| Compound | Space group | Case | experiment | Functional | Result |
|---|---|---|---|---|---|
| Hg2GeTe4 | I-42m | - | - | r2SCAN+rVV10 | ΔE$_{f}$ -0.10 eV per atom |
| B2 C1 Ti2 | #166 | - | - | DFT (PBEsol) | smallest principal value of the phonon-limited resistivity tensor at room temperature 5.99 μΩ cm; maximum-to-minimum directional resistivity ratio 1.03; phonon-limited electrical resistivity at 77 K from the Ziman formula 0.15 μΩ cm; phonon-limited (1/ρ)(dρ/dT) at room temperature 0.569 % per K; electron mean free time in the Drude model at room temperature 59.8 fs; plasma frequency (PBEsol) 3.67 eV |
| Au1 Ge1 Te3 Tl1 | #124 | - | - | r2SCAN meta-GGA | ΔE$_{f}$ -0.17 eV per atom |
| omega-Zr | P6/mmm | (11-21) surface | Zr (P63/mmc): work function 4.05 eV (photoelectric measurement) | r2SCAN+D4 | work function Φ 3.39 eV |
| As2 O2 S1 | #1 | - | - | r2SCAN+rVV10 | mass density 3.45 g/cc; formation energy with respect to competing phases 31 meV/atom; atomization energy per atom 3.87 eV per atom |
| Ba1 O6 V2 | #55 | - | - | HSE06 hybrid DFT | calculated smallest direct band-gap energy E$_{g}$,dir 3.35 eV; calculated band gap with SOC 3.24 eV |
| Ag2Co2In(PO4)3 | C2/c | - | - | r2SCAN+U | average volume per atom 11.4 Å3/atom |
| BiB3O6 | Pna21 | - | - | r2SCAN meta-GGA | net magnetic moment μ 0.00 μ_B/atom |
| AlGe2S4 | Fd-3m | - | - | r2SCAN+rVV10 | degree of current spin polarization (negative when minority-spin dominated) 0.00 %; rms Fermi velocity 2.94 10⁵ m/s; minimum plasma energy ħω_p over all directions 2.57 eV; resistivity–mean free path product 24.9 10⁻¹⁶ Ω m²; ρλ along the best axis 24.9 10⁻¹⁶ Ω m²; resistivity times electron mean free path along the axis where the product is largest 24.9 10⁻¹⁶ Ω m² |
| CaAlSi | Pnma | (101) surface | - | r2SCAN meta-GGA | γ$_{surf}$ 0.65 J m-2 |
| Ca2N | R-3m | - | - | r2SCAN with the coupling to phonons | linear specific heat coefficient γ$_{el}$ (r2SCAN, incl. any SOC correction) 2.05 mJ/(mol K²) |
| Co1 Na1 O2 | #186 | - | - | r2SCAN+U | calculated bandgap energy 2.79 eV |